Calculated properties

r2SCAN run on LaRh₂B₂C (#139) (remark: without LO-TO splitting) finished: ω_max(Γ) = 1210 cm-1
BEEF-vdW run on SO₂ (sulfur(IV) oxide) (#41), at 2 GPa (remark: without LO-TO splitting) finished: ω_max(Γ) = 1245 cm-1 [measured: SO2 (Aea2) at ambient pressure: highest zone-centre phonon 1322 cm⁻¹ (infrared absorption)]
PET-OMat-S (machine-learned potential) run on ScCo₄Zn (#216) (remark: without LO-TO splitting) finished: ω_max(Γ) = 344 cm-1
r2SCAN run on rhombohedral BaTiO3 (R3m), at 15 GPa (remark: doubtful: two programs disagree under PBEsol; without LO-TO splitting) finished: ω_max(Γ) = 529 cm-1 [measured: BaTiO3 (R3m) at ambient pressure: highest zone-centre phonon 522 cm⁻¹ (single crystal, Raman scattering)]
SevenNet-0 (machine-learned potential) run on HfZr2PtS8 (C2/m) (remark: without LO-TO splitting) finished: ω_max(Γ) = 310 cm-1
HSE06+D3(BJ) run on SbI₃Br₂Cl₆ (#2), at 6 GPa (remark: without LO-TO splitting) finished: ω_max(Γ) = 406 cm-1
PBEsol run on BeZn₃S₂Se₂ (#38) (remark: without LO-TO splitting) finished: ω_max(Γ) = 491 cm-1
rVV10 run on MgPb₂I₆ (#12), +3% uniaxial strain along [010], other dimensions held (remark: without LO-TO splitting) finished: ω_max(Γ) = 195 cm-1